Within r2SCAN+rVV10, a (110) slab of MgSc2Fe (P4/mmm) (t_film = 4.4 Å) is found to have a net magnetic moment of 0.28 μB per atom. VTeI (P21/m) was studied in HSEsol, where its net magnetic moment equals 0.67 μB per atom. Within HSEsol, a (100) slab of GdPt2Si2 (P4/nmm) (t_film = 6.3 Å) is found to have a net magnetic moment of 1.50 μB per atom. Within TM, a (10-10) slab of Sr2Ni3 (P-3m1) (t_film = 7.0 Å) is found to have a net magnetic moment of 0.24 μB per atom. NpNi2Ge2 (I4/mmm) was studied in r²SCAN (remark: not the ground state), where its net magnetic moment equals 0.88 μB per atom. Within HSE06, SrRuAlO6 (P312) is found to have a net magnetic moment of 0.11 μB per atom. Within BEEF-vdW, Mn4C (Pm-3m) is found to have a net magnetic moment of 1.95 μB per atom. Within PBEsol, a (010) slab of La2NiPtO6 (P21/c) (t_film = 5.7 Å) is found to have a net magnetic moment of 0.20 μB per atom. PtV2Se6 (C2/m) was studied in r2SCAN+D3(BJ), where its net magnetic moment equals 0.25 μB per atom. The (110) surface of FeGeO3 clinopyroxene (C2/c) (13.0 Å film) was studied in vdW-DF, where its net magnetic moment equals 0.80 μB per atom. Mn5ZnGa4 (P4/mmm) was studied in r²SCAN, where its net magnetic moment equals 1.47 μB per atom. A (11-20) slab of Cr2TaNbC4 (R-3m) (t_film = 4.6 Å) was studied in HISS, where its net magnetic moment equals 0.58 μB per atom. Within HSE06, a (10-10) slab of Mn2Rh3Sb (P-3m1) (t_film = 11.3 Å) is found to have a net magnetic moment of 1.59 μB per atom. Within r²SCAN, a (11-20) slab of RhNiCu2 (R-3m) (t_film = 6.4 Å) is found to have a net magnetic moment of 0.32 μB per atom. Within HSE06, Cr2Se2ClI (Pmm2) is found to have a net magnetic moment of 1.00 μB per atom. Nb4Mn6SiGe (P-3m1) was studied in HSE06, where its net magnetic moment equals 1.60 μB per atom. Within PBEsol, Mn3CuFe2Ge6 (C2/m) is found to have a net magnetic moment of 0.60 μB per atom. Within r²SCAN, Fe3Co (P4/nmm) is found to have a net magnetic moment of 2.49 μB per atom. Experiment gives Fe0.75Co0.25 (alloy, Im-3m) a saturation moment per atom of 2.45 μB (magnetization). Within PBEsol, a (001) slab of V4AgS8 (I-4m2) (t_film = 9.6 Å) is found to have a net magnetic moment of 0.17 μB per atom. Within r²SCAN, a (100) slab of TiCo3 (I4/mmm) (t_film = 5.3 Å) (remark: doubtful) is found to have a net magnetic moment of 0.94 μB per atom. Within PBEsol, the (10-10) surface of Fe3Al (P63/mmc) (8.8 Å film) is found to have a net magnetic moment of 1.54 μB per atom. A (100) slab of UPtGe (Imm2) (t_film = 8.7 Å) was studied in PBEsol, where its net magnetic moment equals 0.72 μB per atom. Within HSE06, the (11-20) surface of KRuTeO6 (P312) (7.8 Å film) (remark: not the ground state) is found to have a net magnetic moment of 0.19 μB per atom. Within PBEsol, a (10-10)-oriented slab of Zr3CoNi2Al3 (thickness: approx. 12 Å, indexing: ordered cell, substitution: Fe for outermost Ni) is found to have a net magnetic moment of 0.02 μB per atom. Cr2Ga2Se3S3 (Cm) was studied in r2SCAN+rVV10, where its net magnetic moment equals 0.60 μB per atom. A (010) slab of NbMoAl6 (C2/m) (t_film = 3.9 Å) was studied in HSE06, where its net magnetic moment equals 0.06 μB per atom. A (11-20) slab of LaRuCo2 (R3m) (t_film = 8.3 Å) was studied in r2SCAN+rVV10, where its net magnetic moment equals 1.04 μB per atom. A (101) slab of Fe2Ge (I4/mmm) (t_film = 11.3 Å) was studied in r²SCAN, where its net magnetic moment equals 1.77 μB per atom. The (110) surface of Fe3Co2Pd (P4/mmm) (7.7 Å film) was studied in HSE06, where its net magnetic moment equals 2.23 μB per atom. The (010) surface of FeCo5 (Cmmm) (5.3 Å film) was studied in r²SCAN, where its net magnetic moment equals 2.07 μB per atom. Co3Pd (P63/mmc) was studied in r²SCAN, where its net magnetic moment equals 1.49 μB per atom. Within HISS, a (100) slab of K2CuVSe4 (Fddd) (t_film = 4.2 Å) is found to have a net magnetic moment of 0.25 μB per atom.